DFT results

Q: What does PBEsol give for a 2D sheet of BiNbO6Sn2 (both in-plane lattice constants changed by +0.8%)?
A: The IP is 5.53 eV.

Experiment gives AlN (hexagonal, P63mc) a static permittivity of 8.9 (at 1 MHz).
Task: estimate the LDA result for rock salt aluminium nitride.
Answer: εs 17.8

Q: What does PET-OMat-S (machine-learned potential) give for TaVN2 (P-6)?
A: The average volume per atom is 10.5 Å³/atom.

Task: estimate the PET-MAD-S 1.6 (machine-learned potential) result for AuHgSn8 (#21).
Answer: formation energy 0.13 eV/atom

Q: What does revPBE give for GdLaRu4Si4 (#65) ((010)-plane biaxial strain: +1%)?
A: The magnetic moment is 0.72 μ_B/atom.

Task: estimate the WC result for Al10CoMo (#148) ((0001)-plane biaxial strain: +0.8%).
Answer: density of states within about 0.4 eV of the Fermi energy 0.475 states/eV per atom

Task: estimate the rev-vdW-DF2 result for MnO3P (#12).
Answer: maximum local spin moment 4.384 μB

Experiment gives PbS (galena, Fm-3m) a density of 7.6 g/cm³.
Task: estimate the PBEsol result for lead monosulfide (PbS) (#194).
Answer: ρ_calc 7.625 g/cm³, mean NN distance 2.970 Å, unit cell dimension a 4.067 Å, cell parameter along the c axis 7.274 Å and shortest Pb–X distance (X any atom) 2.970 Å

Task: estimate the PBE+D3 result for Al3As2InP2 (#160) (under an applied pressure of 1 GPa).
Answer: average volume per atom 23.2 Å³/atom

Q: What does LDA give for NbSi2Ti (#47) (ε_[010] = -1.5%, uniaxial)?
A: The lowest optical-branch frequency at the BZ center (negative for an imaginary mode) is -70.48 cm^-1.

Q: What does GFN1-xTB (tight binding) give for As2In6P3Sb (#157)?
A: The lowest optical-branch frequency at the BZ center (negative for an imaginary mode) is 22.59 cm^-1.

Q: What does WC give for HfMoCo4 (F-43m)?
A: The density of states within about 0.2 eV of the Fermi energy is 1.588 states/eV per atom.

Q: What does PBE give for hexagonal lithium iodate ((0001)-plane biaxial strain: +2%, cell clamped out of plane)?
A: The calculated lowest direct band-gap energy E_dir is 3.861 eV.

Q: What does PBE+D3(BJ)+SOC give for CdHgBr2I2 (Pmm2)?
A: The calculated lowest direct band-gap energy E_dir is 1.325 eV.

Task: estimate the rev-vdW-DF2 result for SSe3Sn4 (#6).
Answer: average volume per atom 26.7 Å³/atom

Q: What does PET-OMat-S (machine-learned potential) give for IrRu3 (Pm-3m) (remark: without LO-TO splitting)?
A: The top zone-centre optical mode is 158 cm^-1.

Task: estimate the spline MEAM (force field) result for omega-titanium.
Answer: lowest optical-branch frequency at the BZ center (negative for an imaginary mode) 132.7 cm^-1

Task: estimate the rVV10 result for In5N8Y3 (#35).
Answer: electron effective mass m* 0.18 m₀

Q: What does PET-OMat-S (machine-learned potential) give for In2AlSb3 (I-4m2)?
A: The average volume per atom is 34.3 Å³/atom.

Task: estimate the r²SCAN result for N2NaNb (#166) (+2% strain along [1-100], no Poisson relaxation).
Answer: calculated lowest direct band-gap energy E_dir 1.427 eV

Q: What does MACE-MPA-0 (machine-learned potential) give for PbAl2ZrO6 (R32) (remark: without LO-TO splitting)?
A: The top zone-centre optical mode is 739 cm^-1.

Task: estimate the rSCAN result for Ge5Si11 (#6) ((010)-plane biaxial strain: +1%).
Answer: calculated electronic band gap 0.36 eV

In experiments on MoP (P-6m2), the volume is 14.35 Å³/atom (diffraction).
Q: What does PBEsol give for MoP (P63/mmc)?
A: The average volume per atom is 14.1 Å³/atom.

In experiments on unstrained CoSi2 (Fm-3m), the volume is 12.87 Å³/atom (diffraction).
Task: estimate the LDA result for fluorite-type cobalt disilicide ((001)-plane biaxial strain: -4.5%).
Answer: average volume per atom 11.9 Å³/atom